Computed values

G₀W₀@r2SCAN gives As8F2Cl18 in #2 a calculated excess of the least direct gap over the band gap by G0W0, before the exciton of 0.00 eV.

r2SCAN meta-GGA gives the (013) surface of Mn3Fe in Pmmm a surface energy of 1.9 J/m2.

r2SCAN meta-GGA gives the (100) WVTi2 surface in #216 a surface energy of 2.2 J/m2.

r2SCAN meta-GGA gives hexagonal neodymium(III) oxide (remark: 4f moments left out) a net moment of 0.0 μB/atom.

linear response in r2SCAN predicts that ThNd in #166 has an electron-phonon coupling λ of 1.02.

r2SCAN+U gives NiCr2O7 (nickel dichromate) in #63 a density of 2.88 g/cm³ and an energy above competing phases of 22 meV/atom.

r2SCAN+rVV10 gives TeS2O8 in #5 a volume of 13 Å³/atom.

r2SCAN, from the optical spectrum gives LaCuAsO in P4/nmm a plasma energy of the free electrons of 3.33 eV.

HSE06 hybrid DFT gives AlB2N3 in Imm2 a net moment of 0.0 μB/atom.

r2SCAN meta-GGA gives Mo2MgN3 in #194 (spin-orbit: if heavy) a phonon-limited resistivity at 300 K along the best direction of 19.20 μΩ cm, a ratio of the highest to the lowest resistivity by direction of 39.37, a phonon-limited resistivity at 77 K by Ziman's formula in r2SCAN, with any correction for spin-orbit coupling of 1.50 μΩ cm, a rise of the phonon-limited resistivity with temperature at 300 K in r2SCAN, with any correction for spin-orbit coupling of 0.476 % per K, a Drude lifetime of the electrons at 300 K in r2SCAN, with any correction for spin-orbit coupling of 12.9 fs and a plasma energy in r2SCAN, with any correction for spin-orbit coupling of 3.66 eV.

r2SCAN+rVV10 gives Cd2HgSeS2 in #119 a shear modulus of 14 GPa and a Young's modulus of 40 GPa.

r2SCAN+rVV10 gives ordered BeSe0.8S0.2 in #82 an energy of formation of -1.0 eV/atom.

r2SCAN+rVV10 gives InGeSiP in #9 a volume of 23 Å³/atom.

r2SCAN's bands fitted to HSE06's (with spin-orbit coupling) predicts that rhombohedral germanium monoselenide (temperature: 300, bands: hse06, carriers: holes, doping: 19) has a band gap of the bands used, in HSE06 with spin-orbit coupling of 0.59 eV.

r2SCAN meta-GGA predicts that W2MgO6 in #136 (temperature: 300) has a lattice thermal conductivity in its best direction at 300 K by the Boltzmann equation in r2SCAN of 9.87 W/(m K), a mean lattice thermal conductivity with one isotope of each element at 300 K by the Boltzmann equation in r2SCAN of 9.48 W/(m K), a share of the heat-carrying phonons' scattering that is by four-phonon collisions at 300 K by the Boltzmann equation in r2SCAN of 6.1 %, a free path beyond which half of the heat is carried at 300 K by the Boltzmann equation in r2SCAN of 33.1 nm, a lattice thermal conductivity along a at 300 K by the Boltzmann equation in r2SCAN of 9.87 W/(m K) and a lattice thermal conductivity along b at 300 K by the Boltzmann equation in r2SCAN of 9.87 W/(m K).

PBEsol, with the gap widened to HSE06's predicts that chalcopyrite beryllium silicon nitride (carriers: holes) has an electronic permittivity with the gap widened to HSE06's of 4.1 and a static permittivity with the gap widened to HSE06's of 8.2.

r2SCAN+U gives the (10-14) surface of NiZr(BO3)2 in R-3 a surface energy of 1.0 J/m2.

HSE06 hybrid DFT gives PbHfO4 in P21212 a calculated least direct gap of 2.99 eV, a density of 9.70 g/cm³ and an energy above competing phases of 36 meV/atom.

r2SCAN, with independent particles predicts that Sc2TaC3 in Immm has a film's extinction coefficient k at 193 nm of 1.94, a film's refractive index n at 193 nm of 2.09 and a thickness for an optical density of 3 at 193 nm of 54 nm.

r2SCAN meta-GGA gives PbWO4 in I41/amd a volume of 17 Å³/atom. In experiments on PbWO4 (I41/a), the volume is 14.89 Å³/atom (diffraction).

HSE06 hybrid DFT predicts that ScGeTaN4 in #76 has a calculated least direct gap of 0.77 eV.

AMSET without the carriers' screening of phonons (r2SCAN's bands fitted to HSE06's, with spin-orbit coupling) predicts that Ir2PtCs2Te6 in #162 (temperature: 300, bands: hse06, carriers: holes, doping: 19) has a mobility of holes at 300 K by AMSET of 27 cm²/(V s), a mobility of holes at 300 K by AMSET along the second-best axis of 40 cm²/(V s), a share of polar phonons in the pure crystal's scattering of holes at 300 K of 85 %, a rate at which polar phonons scatter holes in the pure crystal at 300 K of 64.7 per ps, a mobility with 10¹⁹ holes per cm³ at 300 K by AMSET of 20 cm²/(V s) and a conductivity with 10¹⁹ holes per cm³ at 300 K by AMSET of 32 S/cm.

r2SCAN meta-GGA gives Au2MgO4 in #20 a bulk modulus of 109 GPa.

HSE06 with spin-orbit coupling gives PF3 in P63mc a spin splitting at the conduction edge in HSE06 of 0.000 meV, a band gap with spin-orbit coupling in HSE06 of 7.32 eV, a spin splitting at the valence edge in HSE06 of 0.000 meV, a linear coefficient of the valence edge's spin splitting in HSE06 of 0.01 eV Å, an excess of the least direct gap over the band gap with spin-orbit coupling in HSE06 of 0.16 eV and a valley splitting of the valence edge in HSE06 of 0.000 meV.

r2SCAN+rVV10 predicts that the (50-1) surface of Cd2In6Sn2AsP9 in C2 has a surface energy of 0.8 J/m2.

r2SCAN meta-GGA predicts that the (111) VRu2Si surface in #123 has a work function of 4.2 eV.

r2SCAN+U predicts that FeGeO4H in #6 has a net moment of 0.0 μB/atom.

Boltzmann equation in r2SCAN predicts that B1 aluminum nitride (temperature: 300, grain: 20) has a mean lattice thermal conductivity at 300 K by the Boltzmann equation in r2SCAN of 75.25 W/(m K), a lattice thermal conductivity in its worst direction at 300 K by the Boltzmann equation in r2SCAN of 75.25 W/(m K), a ratio of the best direction's lattice thermal conductivity to the worst's at 300 K by the Boltzmann equation in r2SCAN of 1.00, a mean width of the phonons, as a share of their frequency, at 300 K by the Boltzmann equation in r2SCAN of 0.81 %, a share of the lattice thermal conductivity that is tunnelling between modes at 300 K by the Boltzmann equation in r2SCAN of 0.81 % and a mean lattice thermal conductivity in r2SCAN at 300 K in grains of 20 nm of 22.6 W/(m K). Measurements on AlN (wurtzite, P63mc) find a thermal conductivity of 180 W/(m K) (ceramic).

HSE06 hybrid DFT gives Pt2PdSe3 in #49 a calculated band gap of 0.5 eV.

r2SCAN meta-GGA gives ZnBe2Li3As3 in #156 a net moment of 0.0 μB/atom.

r2SCAN meta-GGA gives Y2HfN3 in C2/m a net moment of 0.0 μB/atom.

r2SCAN meta-GGA gives the (10-14) SnZrTe3 surface in #148 a surface energy of 0.2 J/m2.